Q: What does r2SCAN meta-GGA give for Hf<sub>2</sub>Sn<sub>2</sub>S<sub>7</sub>Te in Cm, monoclinic (at 2 GPa)?
A: The V/N is 23.7 Å3/atom.

Task: estimate the Tersoff (force field) result for GeSi<sub>3</sub> in P-4m2, tetragonal (-3% biaxial strain in the (001) plane).
Answer: V/N 20.0 Å3/atom

Task: estimate the DFT (PBE) result for CrH<sub>2</sub> (chromium(II) hydride) in I4/mmm, tetragonal.
Answer: V/N 5.9 Å3/atom

Q: What does DFT (PBE) give for VSe in P63/mmc (remark: not the ground state)?
A: The V/N is 17.8 Å3/atom.
Experiment gives it a volume of 16.59 Å³/atom (diffraction).

Q: What does DFT (PBE) give for tetragonal CsPb<sub>2</sub>Cl<sub>5</sub> in I4/mcm, tetragonal (at 1 GPa)?
A: The V/N is 29.1 Å3/atom.
In experiments on CsPb2Cl5 (I4/mcm) at ambient pressure, the volume is 30.19 Å³/atom (223 K, diffraction).

Q: What does DFT (PBEsol) give for Tl<sub>2</sub>PbSnIBr<sub>5</sub> in Pmmm, orthorhombic?
A: The V/N is 39.4 Å3/atom.

Task: estimate the DFT (PBE) result for Ni<sub>2</sub>InSb in P2<sub>1</sub>, monoclinic.
Answer: V/N 17.2 Å3/atom

Q: What does Tersoff (force field) give for zinc blende SiGe in F-43m, cubic (-1.2% biaxial strain in the (110) plane)?
A: The V/N is 20.9 Å3/atom.

Q: What does DFT (PBE) give for FeNi<sub>2</sub> in Fmmm, orthorhombic?
A: The V/N is 11.2 Å3/atom.

Q: What does PET-OMat-S (machine-learned potential) give for Sc<sub>3</sub>InAlN<sub>5</sub> in R3m, rhombohedral (+2% uniaxial strain along [1-100])?
A: The V/N is 11.3 Å3/atom.

Q: What does DFT (PBEsol) give for TaNbRu<sub>2</sub> in P4/mmm, tetragonal (-0.8% biaxial strain in the (001) plane)?
A: The V/N is 15.5 Å3/atom.

Task: estimate the r2SCAN meta-GGA result for TaVMoC<sub>3</sub> in P3m1, trigonal.
Answer: V/N 10.2 Å3/atom

Task: estimate the PW91 result for PbGeSe<sub>2</sub> in P4/mmm, tetragonal.
Answer: V/N 26.7 Å3/atom

Q: What does PET-OMAD-S (machine-learned potential) give for NaSn<sub>2</sub>As<sub>2</sub> in R-3m, rhombohedral (+1.5% biaxial strain in the (0001) plane)?
A: The V/N is 26.0 Å3/atom.
Measurements on unstrained NaSn2As2 (R-3m) find a volume of 25.55 Å³/atom (diffraction).

Q: What does SevenNet-l3i5 (machine-learned potential) give for CuSbS2 in R3m?
A: The V/N is 23.3 Å3/atom.
In experiments on CuSbS2 (Pnma), the volume is 20.69 Å³/atom (diffraction).

Task: estimate the DFT (PBE) result for HfWO<sub>5</sub> in Pmn2<sub>1</sub>, orthorhombic (-1% biaxial strain in the (100) plane).
Answer: V/N 14.3 Å3/atom

Task: estimate the PBE+D3 result for LiCdB<sub>2</sub> in P-6m2, hexagonal (at 6 GPa).
Answer: V/N 11.4 Å3/atom

Task: estimate the DFT (PBE) result for ZrMoN<sub>2</sub> in P-3m1, trigonal (-3% biaxial strain in the (0001) plane).
Answer: V/N 10.7 Å3/atom

Task: estimate the DFT (PBEsol) result for ScTaO<sub>4</sub> (scandium orthotantalate) in P-4m2, tetragonal.
Answer: V/N 10.4 Å3/atom

Task: estimate the r2SCAN meta-GGA result for MoAu<sub>7</sub> in Im-3m, cubic.
Answer: V/N 17.8 Å3/atom

Task: estimate the PET-OMat-S (machine-learned potential) result for Ti<sub>2</sub>SiGe in P2<sub>1</sub>/m, monoclinic (-0.5% biaxial strain in the (001) plane).
Answer: V/N 15.5 Å3/atom

Q: What does DFT (PBEsol) give for LiAgGa<sub>2</sub>S<sub>4</sub> in I-42m, tetragonal (-1.2% biaxial strain in the (001) plane)?
A: The V/N is 19.9 Å3/atom.

Q: What does DFT (PBE) give for Hf5V4Fe11 in I4/m?
A: The V/N is 13.7 Å3/atom.

Q: What does AM05 give for rutile TiO2 in P42/mnm?
A: The V/N is 10.4 Å3/atom.
As measured, it has a volume of 10.41 Å³/atom (diffraction).